Computed values

## Zr3IrNi2Zn3 (No. 189)
DFT-PBEsol results
volume: 16 Å³ per atom

## LaY3Lu2N6 (No. 5)
DFT-PBEsol results
volume: 15 Å³ per atom

## Ba6ScPbO2 (No. 225)
vdW-DF results
volume: 35 Å³ per atom

## K4AuCuAs2 (No. 12)
MACE-MPA-0 (machine-learned potential) results
volume: 29 Å³ per atom

## MoPt6Pd (No. 123)
HSE12s results
volume: 15 Å³ per atom

## CaSn2Te3 (No. 164)
DFT-HSE06 results
volume: 33 Å³ per atom

## FeCoB2 (No. 38)
PET-OMat-S (machine-learned potential) results
volume: 8 Å³ per atom

## ScHfIrCo (F-43m)
PET-OMat-S (machine-learned potential) results
volume: 17 Å³ per atom

## PuTa2Rh9 (P-3m1)
PET-OMat-S (machine-learned potential) results
volume: 15 Å³ per atom

## ScFeSi (No. 189)
DFT (LDA) results
remark: doubtful
volume: 14 Å³ per atom

## WMo2S3Te3 (No. 8)
PET-OMat-S+D3(BJ) (machine-learned potential) results
volume: 20 Å³ per atom

## CuGa2AsTe2 (F222)
vdW-DF2 results
volume: 30 Å³ per atom

## CdZn3SeTe3 (Cm)
DFT-PBEsol results
volume: 28 Å³ per atom

## Y4N2Br3Cl3 (No. 8)
DFT-PBEsol results
volume: 24 Å³ per atom

## AlV3O6 (No. 8)
DFT-r2SCAN results
volume: 10 Å³ per atom

## La2Zn7Ag (No. 38)
DFT-PBEsol results
volume: 19 Å³ per atom

## Ta4NiPt (No. 97)
EAM (force field) results
volume: 17 Å³ per atom

## Ga4NP2As (No. 156)
DFT-r2SCAN results
volume: 19 Å³ per atom

## Mg2Zn3S4Se (No. 119)
DFT-r2SCAN results
volume: 21 Å³ per atom

## Ru3CuAl8 (C2/m)
MACE-MPA-0 (machine-learned potential) results
volume: 14 Å³ per atom

## Pb3GeSe4 (C2/m)
r2SCAN+rVV10 results
volume: 30 Å³ per atom

## Na5AuBr2Cl2 (C2/m)
DFT-r2SCAN results
volume: 24 Å³ per atom

## BaSrMgAs2 (No. 36)
DFT-r2SCAN results
volume: 31 Å³ per atom

## HgS (No. 136)
Stillinger-Weber (force field) results
volume: 27 Å³ per atom
experimental value: HgS (F-43m): volume = 25.05 Å³/atom (diffraction)

## BaZnSeS (No. 10)
DFT-PBEsol results
volume: 32 Å³ per atom

## Sr2AlO4 (I4/mmm)
SevenNet-l3i5 (machine-learned potential) results
volume: 13 Å³ per atom

## Sr2Pd4P3 (No. 119)
DFT-PBEsol results
volume: 18 Å³ per atom

## SrYPb6 (Fm-3m)
DFT-r2SCAN results
volume: 30 Å³ per atom

## Be3HgTe4 (No. 215)
MACE-MPA-0 (machine-learned potential) results
volume: 26 Å³ per atom

## Mg2Pd5Ag4Au (No. 8)
SevenNet-l3i5 (machine-learned potential) results
volume: 17 Å³ per atom

## LuNi (No. 62)
r2SCAN+rVV10 results
volume: 18 Å³ per atom

## ZrSiGe (No. 6)
mBEEF results
volume: 17 Å³ per atom